{"formula": "ordered W0.75Mo0.25Si2", "sg": "C2/m", "case": "+3% biaxial strain parallel to (010)", "xc": "DFT-LDA", "near-Fermi-level density of states (DOS, window half-width ≈ 0.4 eV) [states/eV per atom]": 0.168}
{"formula": "beta′-AgZn", "xc": "DFT-LDA", "near-Fermi-level density of states (DOS, window half-width ≈ 0.2 eV) [states/eV per atom]": 0.235, "average Fermi velocity [10⁵ m/s]": 14.27}
{"formula": "W2TiVO8", "sg": "Immm", "case": "+1.2% biaxial strain parallel to (001)", "xc": "GGA-PBE", "remark": "not the ground state; doubtful", "near-Fermi-level density of states (DOS, window half-width ≈ 0.4 eV) [states/eV per atom]": 0.388, "largest local magnetic moment (spin contribution) [μ_B]": 1.381, "ΔE vs. the undeformed cell [meV/atom]": 5.476}
{"formula": "Hg3STe2", "sg": "P3m1", "xc": "Stillinger-Weber (force field)", "Voigt–Reuss–Hill shear modulus [GPa]": 16.11, "Hill Young's modulus EH [GPa]": 43.53, "elastic modulus C11 [GPa]": 71.83, "elastic modulus C12 [GPa]": 38.49, "elastic modulus C13 [GPa]": 35.51, "elastic modulus C33 [GPa]": 76.10}
{"formula": "ordered Ga0.25Al0.75As0.75P0.25", "sg": "R3m", "xc": "PET-MAD-S 1.6+D3(BJ) (machine-learned potential)", "Voigt–Reuss–Hill shear modulus [GPa]": 41.82, "Hill Young's modulus EH [GPa]": 105.2, "elastic modulus C11 [GPa]": 136.9, "elastic modulus C12 [GPa]": 44.62, "elastic modulus C13 [GPa]": 35.66, "elastic modulus C33 [GPa]": 146.3}
{"formula": "Ni", "xc": "GGA-PBE", "volume [Å³ per atom]": 10.9, "measured": "volume = 10.94 Å³/atom (diffraction)"}
{"formula": "ordered Ta1.5Nb0.5S5", "sg": "P4mm", "case": "under 1 GPa", "xc": "PET-OMat-S (machine-learned potential)", "volume [Å³ per atom]": 33.9}
{"formula": "beta-SiC", "xc": "RPBE", "theoretical Eg [eV]": 1.40, "measured": "band gap = 2.2 eV (β (cubic, diamond-type))"}
{"formula": "NiAu2InSn", "sg": "P3m1", "case": "at 4.5 GPa", "xc": "PET-MAD-S 1.6 (machine-learned potential)", "volume [Å³ per atom]": 18.9}
{"formula": "ordered Ga0.5Al0.5P0.75As0.25", "sg": "Pm", "xc": "PBE+D3(BJ)", "hole effective mass (harmonic mean over directions) [m₀]": 0.232}
{"formula": "ordered AlP0.5As0.5", "sg": "R3m", "xc": "PET-OMat-S (machine-learned potential)", "elastic modulus C44 [GPa]": 37.73, "Poisson's ratio νH in the Hill approximation": 0.258, "hardness (Vickers, empirical estimate) [GPa]": 6.437, "longitudinal acoustic velocity (polycrystalline average) [km/s]": 6.603, "aggregate shear-wave velocity VS [km/s]": 3.773, "ΘD (elastic) [K]": 444.4}
{"formula": "ordered Cd0.75Zn0.25Se0.5Te0.5", "sg": "Cm", "case": "uniaxial [001] strain of -2%", "xc": "r²SCAN", "theoretical Eg [eV]": 1.03}
{"formula": "Ni2GaBi", "sg": "Pmn21", "xc": "PW91", "near-Fermi-level density of states (DOS, window half-width ≈ 0.2 eV) [states/eV per atom]": 0.612}
{"formula": "BiSbTe3", "case": "2D sheet, strained +3% along both in-plane axes", "xc": "GGA-PBEsol", "remark": "doubtful", "hole effective mass (harmonic mean over directions) [m₀]": 0.343}
{"formula": "Sc3BSn", "sg": "Pm-3m", "case": "with the lattice vectors of Sc3BPb", "xc": "DFT-LDA", "K0 [GPa]": 89}
{"formula": "WTeS6", "sg": "P4/mmm", "xc": "PET-MAD-S 1.6 (machine-learned potential)", "Voigt–Reuss–Hill shear modulus [GPa]": 18.99, "Hill Young's modulus EH [GPa]": 50.92, "elastic modulus C11 [GPa]": 181.1, "elastic modulus C12 [GPa]": 18.83, "elastic modulus C13 [GPa]": 10.04, "elastic modulus C33 [GPa]": 79.08}
{"formula": "CrTiZrN3", "sg": "Imm2", "case": "+1% biaxial strain parallel to (001)", "xc": "GGA-PBE", "volume [Å³ per atom]": 10.4}
{"formula": "MoSSe", "case": "sheet, +3% biaxial strain in its plane", "xc": "HSE06@PBE", "theoretical lowest direct bandgap [eV]": 1.687}
{"formula": "Pb2HgS3", "sg": "P-3m1", "xc": "HSE", "theoretical lowest direct bandgap [eV]": 0.961}
{"formula": "ordered Hf0.5Zr0.5N", "sg": "P4mm", "case": "-1% biaxial strain parallel to (001)", "xc": "GGA-PBEsol", "near-Fermi-level density of states (DOS, window half-width ≈ 0.4 eV) [states/eV per atom]": 0.298, "mean biaxial stress (tension positive) [GPa]": -7.483}
{"formula": "Na4FeO3", "sg": "Cc", "case": "AFM stacking of FM (001) layers", "xc": "r²SCAN", "volume [Å³ per atom]": 14.6, "measured": "Na4FeO3 (Cc): volume = 14.99 Å³/atom (diffraction)"}
{"formula": "ordered Ge0.25Si0.75O2", "sg": "Cmmm", "case": "uniaxial [010] strain of -0.75%", "xc": "PET-OMat-S (machine-learned potential)", "ΔE vs. the undeformed cell [meV/atom]": 0.726, "tension-positive uniaxial stress [GPa]": -3.680}
{"formula": "Ba2SnTiO6", "sg": "P4/mmm", "case": "-3% biaxial strain parallel to (001)", "xc": "DFT-LDA", "remark": "doubtful", "electron effective mass m* [m₀]": 0.62}
{"formula": "HfIr3Rh3As4", "sg": "Amm2", "case": "+2% biaxial strain parallel to (100)", "xc": "GGA-PBE", "volume [Å³ per atom]": 16.1}